DFT results

Q: What does HSE06+D3 give for potassium metazirconate (K₂ZrO₃) in Pnma, no. 62?
A: The ΔE_f is -2.62 eV/atom.

Task: estimate the r²SCAN+rVV10 result for H₄Mg₃O in R3̄m, no. 166.
Answer: ΔE_f -0.90 eV/atom

Task: estimate the r2SCAN result for ThSn6Ru4Te6 in R-3 (no spin).
Answer: ΔE_f -0.40 eV/atom

Q: What does B3LYP give for titania (TiO₂) in P3̄m1, no. 164?
A: The ΔE_f is -3.20 eV/atom.
Measurements on TiO2 (rutile, P42/mnm) find a formation enthalpy of -944 kJ/mol (298 K).

Task: estimate the r²SCAN+rVV10 result for Mg2TaN2 in P63/mmc.
Answer: ΔE_f -1.04 eV/atom

Q: What does r²SCAN+rVV10 give for dilithium acetylide (Li₂C₂) in Immm, no. 71?
A: The ΔE_f is -0.07 eV/atom.
Experiment gives it a formation enthalpy of -59.4 kJ/mol (298 K).

Q: What does r2SCAN give for CMnPaSb in P4/nmm, no. 129?
A: The ΔE_f is -0.48 eV/atom.

Task: estimate the r²SCAN+rVV10 result for K₂MgSiTe₄ in I4̄2m, no. 121.
Answer: ΔE_f -0.88 eV/atom

Task: estimate the r2SCAN result for Nb₃NiO₁₃Pb₃Sb in Cc, no. 9.
Answer: ΔE_f -2.14 eV/atom

Q: What does r2SCAN give for B₆CoScV in Pbam, no. 55?
A: The ΔE_f is -0.70 eV/atom.

Task: estimate the r2SCAN result for YNiBeB in Cmcm.
Answer: ΔE_f -0.34 eV/atom

Task: estimate the r²SCAN+rVV10 result for CsGa₃Sb₄ in C222, no. 21.
Answer: ΔE_f -0.29 eV/atom

Task: estimate the r2SCAN result for pseudowollastonite-type strontium metagermanate.
Answer: ΔE_f -2.52 eV/atom

Q: What does r²SCAN+rVV10 give for Rb₂Te₂ in Pbam, no. 55?
A: The ΔE_f is -1.03 eV/atom.

Task: estimate the HSE06+D3 result for zirconium(II) chloride (ZrCl₂) in P6₃/mmc, no. 194.
Answer: ΔE_f -1.94 eV/atom
Measurements on ZrCl2 (phase not stated) find a formation enthalpy of -502 kJ/mol, or -1.734 eV/atom (298.15 K).

Task: estimate the r²SCAN+rVV10 result for AsPo₂ in P2₁/c, no. 14.
Answer: ΔE_f 0.10 eV/atom

Q: What does r²SCAN+rVV10 give for AlCdInTe₄ in I4̄, no. 82?
A: The ΔE_f is -0.52 eV/atom.

Q: What does r2SCAN give for C₂MoTc₂ in P6₃/mmc, no. 194?
A: The ΔE_f is -0.09 eV/atom.

Task: estimate the r2SCAN result for Sr2PbO4 in Pbam.
Answer: ΔE_f -2.27 eV/atom
Experiment gives it a formation enthalpy of -1565 kJ/mol (powder, 298.15 K, isoperibol solution calorimetry in 6M HCl).

Q: What does r2SCAN give for HfN₁₆Sc₆TaZr₆ in R3̄m, no. 166?
A: The ΔE_f is -1.92 eV/atom.

Q: What does r²SCAN+rVV10 give for AgCuGeHgTe₄ in I4̄, no. 82?
A: The ΔE_f is -0.10 eV/atom.

Task: estimate the r2SCAN result for FeGeLiV in F4̄3m, no. 216.
Answer: ΔE_f -0.20 eV/atom

Q: What does r²SCAN+rVV10 give for CuBe2AlTe4 in I-42m?
A: The ΔE_f is -0.41 eV/atom.

Task: estimate the r2SCAN result for As₂BaGe₂ in P4₂mc, no. 105.
Answer: ΔE_f -0.62 eV/atom

Task: estimate the PBEsol result for TiGe3 in Pm-3m.
Answer: ΔE_f -0.05 eV/atom

Task: estimate the r2SCAN result for Ag2AlO2 in R-3m.
Answer: ΔE_f -1.69 eV/atom

Task: estimate the r2SCAN result for Ag₆SiZn₂ in Imm2, no. 44.
Answer: ΔE_f 0.04 eV/atom

Q: What does HSE06 give for La4InAl3N8 in P3121?
A: The ΔE_f is -1.22 eV/atom.

Q: What does r2SCAN give for silicon dioxide (SiO₂) in I4̄2d, no. 122?
A: The ΔE_f is -3.02 eV/atom.
In the lab, SiO2 (quartz, P3121) shows a formation enthalpy of -217.5 kcal/mol (298 K).

Q: What does rev-vdW-DF2 give for AsBaBiF₅PbTl in Pmn2₁, no. 31?
A: The ΔE_f is -2.28 eV/atom.

Task: estimate the r2SCAN result for Ba₃LaO₆Ru in R3̄c, no. 167.
Answer: ΔE_f -2.67 eV/atom

Task: estimate the r²SCAN+rVV10 result for SnBi3Sb6 in R3m.
Answer: ΔE_f 0.01 eV/atom